DFT results

crystal  symmetry  system  theory  result  observed
CaPt3B  P4mm  -  HSE  compression modulus 170 GPa  -
15R-SiC  R3m  +1.6% uniaxial strain along [11-20], other dimensions held  MGGAC  calculated band-gap energy 2.59 eV  unstrained SiC (15R, R3m): band gap 3.0 eV (indirect)
Mg3Hg3S4Se2  P3m1  on the lattice of Cd3Hg3S4Se2  PBEsol+D3  calculated band-gap energy 0.00 eV  -
GaAl₂P₃  I4̄m2, no. 119  +2% (001) biaxial strain  MS-B86bl  volume 21.2 A^3/atom  -
Rh₄As₄SeS₃  R3, no. 146  -  GGA-PBEsol  volume 16.3 A^3/atom  -
RbLiCdO₂  C2/m, no. 12  +2% (001) biaxial strain  MACE-MPA-0 (machine-learned potential)  total energy per atom referenced to zero strain 3.799 meV per atom; mean in-plane stress σ_∥ (positive = tensile) 1.740 GPa  -
laitakarite (Bi₄Se₃)  -  -  SCAN+rVV10  volume 30.2 A^3/atom  volume 30.08 Å³/atom (diffraction)
Pt₄S₂Se₅Te  P3m1, no. 156  +1% (0001) biaxial strain  r2SCAN+D3(BJ)  ε_zz (z normal to the (0001) plane) -1.974 %  -
Sc₂AlN₃  C2/m, no. 12  sheared by +0.75% between the [010] and [100] axes  PET-MAD-S 1.6 (machine-learned potential)  total energy per atom referenced to zero strain 0.264 meV per atom; tangential stress 1.091 GPa  -
Ti₄CSb₂P  P3̄m1, no. 164  -  HSE  density of states within about 0.2 eV of the Fermi energy 0.482 states/eV per atom  -
Sc₂InN₃  P3̄m1, no. 164  uniaxial strain ε = -0.5% along [0001]  LDA  total energy per atom referenced to zero strain 0.380 meV per atom; σ_uniaxial (tensile > 0) -1.796 GPa  -
ZrIrZnIn  F4̄3m, no. 216  uniaxial strain ε = +1% along [110]  GGA-PBEsol  volume 17.0 A^3/atom  -
ZrCu6Al  P4/mmm  -  MACE-MPA-0 (machine-learned potential)  arithmetic mean of the Voigt and Reuss shear moduli 32.84 GPa; Young's modulus (Voigt–Reuss–Hill average) 90.86 GPa; elastic stiffness coefficient c11 181.4 GPa; elastic stiffness coefficient c12 80.35 GPa; elastic stiffness coefficient c13 126.6 GPa; elastic stiffness coefficient c33 140.7 GPa  -
HfSnPtSe₆  Cm, no. 8  -  r2SCAN+D3(BJ)  calculated band-gap energy 0.94 eV  -
Sr2Mg2HfScAu4  C222  -  GGA-PBEsol  volume 23.7 A^3/atom  -
Li₂MgC₂O₆  R3̄m, no. 166  -  GGA-PBEsol  lowest zone-center optical phonon frequency (negative if imaginary) -214.6 cm^-1  -